When trigonal In3Ga2AlN6 (P3m1) is calculated with PBE0@PBE, the computed Eg^dir is 1.960 eV.
When YGaAl4N6 (Cm) (+0.5% biaxial strain in the (001) plane) is calculated with GGA-PBE, the computed Eg^dir is 2.831 eV.
When monoclinic MgZnO2 (Cm) (12 GPa) is calculated with PBE0, the computed Eg^dir is 4.651 eV. As measured, MgZnO2 (alloy, P63mc) has a band gap of 4.5 eV (film).
When Cs2NaAlCl6 (Fm-3m) is calculated with HSE06@PBE, the computed Eg^dir is 5.590 eV.
We ran HSE06@PBE on monoclinic Ge3Si3N8 (C2) (+3% shear deformation between [010] and [001]) and found that its computed Eg^dir is 4.729 eV.
When beta-KP2BiSe6 is calculated with HSE06@PBE, the computed Eg^dir is 2.725 eV.
When cubic BaSrPbZrO6 (F-43m) is calculated with HSE06@PBE, the computed Eg^dir is 4.263 eV.
When tetragonal Cs3TaO8 (I-42m) is calculated with GGA-PBEsol, the computed Eg^dir is 3.222 eV.
When Si2N2O (Cmc21) is calculated with B3LYP, the computed Eg^dir is 6.922 eV.
We ran PBEsol0 on orthorhombic CuSbF2Br2 (Pmn21) and found that its computed Eg^dir is 2.817 eV.
We ran HSE06@PBE on trigonal AlBN2 (P3m1) ((0001) in-plane biaxial strain of +1.5%) and found that its computed Eg^dir is 5.703 eV.
When trigonal YGaAl2N4 (P3m1) (ε_[0001] = -1%, uniaxial) is calculated with HSEsol, the computed Eg^dir is 3.535 eV.
We ran HSE06@PBE on orthorhombic tantalum(V) oxide (Ta2O5) (Pmmn) (ε_[010] = -0.75%, uniaxial) and found that its computed Eg^dir is 4.735 eV. Measurements on unstrained Ta2O5 (Amm2) find a band gap of 4.0 eV (powder, diffuse reflectance).
When La2CdS4 (Fd-3m) (at 1.5 GPa) is calculated with GGA-PBEsol, the computed Eg^dir is 0.962 eV. Experiment gives La2CdS4 (Th3P4 type, I-43d) at ambient pressure a band gap of 2.6 eV.
We ran HSE06@PBE on Al3BN4 (P-43m) (+3.6% biaxial strain in the (001) plane, other dimensions held) and found that its computed Eg^dir is 4.385 eV.
When trigonal SnSeS (P3m1) is calculated with GGA-PBE, the computed Eg^dir is 1.077 eV.
When cubic SnSi7 (P-43m) is calculated with PBE0, the computed Eg^dir is 1.430 eV.
We ran PW91 on monoclinic AlIn3N4 (Cm) ((010) in-plane biaxial strain of -2.25%) and found that its computed Eg^dir is 0.625 eV.
We ran WC on trigonal Ga2AlP3 (P3m1) and found that its computed Eg^dir is 1.692 eV.
When Y3InN4 (R-3m) is calculated with SCAN, the computed Eg^dir is 1.858 eV.
We ran LDA+U on a 2D sheet of tin(II) chloride (SnCl2) (same cell size and shape as PbCl2) and found that its computed Eg^dir is 2.999 eV.
When rock-salt AgCl (Fm-3m) is calculated with LDA, the computed Eg^dir is 3.295 eV. Experimentally, it has a smallest direct gap of 5.15 eV (single crystal, direct transition at zone centre).
When hexagonal MoWS4 (P-6m2) (1 GPa) is calculated with PBE+D3(BJ), the computed Eg^dir is 1.554 eV. As measured, Mo0.5W0.5S2 (alloy, 2H, P63/mmc) at ambient pressure has a smallest direct gap of 1.94 eV (80 K, reflectance spectroscopy).
When hexagonal SnSiC2 (P63mc) (+3% shear deformation between [1-100] and [0001]) is calculated with GGA-PBEsol, the computed Eg^dir is 2.113 eV.